hexagonal copper(II) oxide (P6₃mc, no. 186)
functional: PET-MAD-S 1.6 (machine-learned potential)
volume per atom: 11.2 Å³/atom
measured: CuO (C2/c): volume = 10.13 Å³/atom (diffraction)

tetragonal Ga₂PAs (P4̄m2, no. 115)
functional: PET-OMat-S (machine-learned potential)
volume per atom: 22.3 Å³/atom

monoclinic SnTi₂O₆ (C2, no. 5), biaxially strained by +1% in the (001) plane
functional: r²SCAN
volume per atom: 18.1 Å³/atom

rhombohedral Pb₂Rh₃Se₂ (R3̄m, no. 166)
functional: MACE-MPA-0 (machine-learned potential)
volume per atom: 20.6 Å³/atom

tetragonal AlSnCoRu (P4mm, no. 99)
functional: MACE-MPA-0 (machine-learned potential)
volume per atom: 14.3 Å³/atom

HfNb2CN2 (P3m1), -1.5% biaxial strain in the (0001) plane
functional: SevenNet-0 (machine-learned potential)
volume per atom: 11.3 Å³/atom

monoclinic ZnCaO₂ (C2/m, no. 12)
functional: MACE-MPA-0 (machine-learned potential)
volume per atom: 12.2 Å³/atom

monoclinic Sn₃Cu₂Ag₁₀Sb (Pm, no. 6)
functional: MACE-MPA-0 (machine-learned potential)
volume per atom: 18.8 Å³/atom

trigonal ZnMg₂O₃ (P3̄m1, no. 164), -0.5% uniaxial strain parallel to [0001]
functional: rigid-ion Morse (force field)
volume per atom: 9.3 Å³/atom

tetragonal SnCd₄SiO₈ (I4̄, no. 82), +0.75% uniaxial strain parallel to [001]
functional: PET-MAD-S 1.6 (machine-learned potential)
volume per atom: 14.7 Å³/atom

10H-zinc(II) sulfide
functional: PET-OMat-S (machine-learned potential)
volume per atom: 20.2 Å³/atom
measured: volume = 19.76 Å³/atom (10-layer polytype, diffraction)

rhombohedral Mg₂SSe (R3̄m, no. 166)
functional: vdW-DF
volume per atom: 20.3 Å³/atom

monoclinic LuLaSe₃ (P2₁/m, no. 11)
functional: PBE
volume per atom: 30.2 Å³/atom

A7 elemental antimony, at 2 GPa
functional: PBE
volume per atom: 30.1 Å³/atom
measured: Sb (R-3m) at ambient pressure: volume = 29.96 Å³/atom (4 K, diffraction)

rhombohedral Ga₅PbP₄ (R3m, no. 160)
functional: GFN1-xTB (tight binding)
volume per atom: 25.1 Å³/atom

tetragonal MgLiSb (P4/nmm, no. 129)
functional: PBE+D3(BJ)
volume per atom: 20.5 Å³/atom

tetragonal V₃HfO₈ (P4̄m2, no. 115)
functional: MACE-MPA-0 (machine-learned potential)
volume per atom: 9.9 Å³/atom

Pb2Hg2S3Se (P3m1), at 3 GPa
functional: PET-OMat-S (machine-learned potential)
volume per atom: 30.1 Å³/atom

rhombohedral Mg₅Se₂Te₃ (R3m, no. 160)
functional: PET-OMAD-S (machine-learned potential)
volume per atom: 30.3 Å³/atom

orthorhombic SbB₃N₄ (Amm2, no. 38)
functional: rVV10
volume per atom: 13.6 Å³/atom

tetragonal TaYMg₂O₆ (P4/mmm, no. 123)
functional: r²SCAN
volume per atom: 13.9 Å³/atom

tetragonal CSi₃ (P4̄m2, no. 115), at 9 GPa
functional: PET-OMAD-S (machine-learned potential)
volume per atom: 13.7 Å³/atom

orthorhombic Pd₄PtCo₄Fe₃ (Pmm2, no. 25)
functional: PBEsol
volume per atom: 12.7 Å³/atom

tetragonal HfZrGeTiO₈ (I4̄, no. 82)
functional: SevenNet-0 (machine-learned potential)
volume per atom: 10.8 Å³/atom

tetragonal NiCo₂Cu (I4/mmm, no. 139)
functional: EAM (force field)
volume per atom: 11.2 Å³/atom

rhombohedral InCdScO₄ (R3m, no. 160), biaxially strained by -2% in the (112̄0) plane
functional: PBEsol
volume per atom: 13.5 Å³/atom

rock-salt muriate of potash (Fm3̄m, no. 225), at 2 GPa
functional: MACE-MPA-0 (machine-learned potential)
volume per atom: 29.6 Å³/atom
measured: KCl (Fm-3m) at ambient pressure: volume = 31.15 Å³/atom (diffraction)

orthorhombic TaBiCa₂O₆ (Pmm2, no. 25)
functional: PBEsol
volume per atom: 16.3 Å³/atom

thenardite (anhydrous sodium sulfate)
functional: LDA
volume per atom: 11.9 Å³/atom
measured: volume = 12.67 Å³/atom (diffraction)

BN (Fm-3m)
functional: PET-OMAD-S (machine-learned potential)
volume per atom: 5.3 Å³/atom
measured: BN (F-43m): volume = 5.91 Å³/atom (diffraction)

orthorhombic CuScSTe (Pmm2, no. 25)
functional: r²SCAN
volume per atom: 21.7 Å³/atom

tetragonal Ru₂Sr₃O₅Br₂ (I4/mmm, no. 139)
functional: MACE-MPA-0 (machine-learned potential)
volume per atom: 17.7 Å³/atom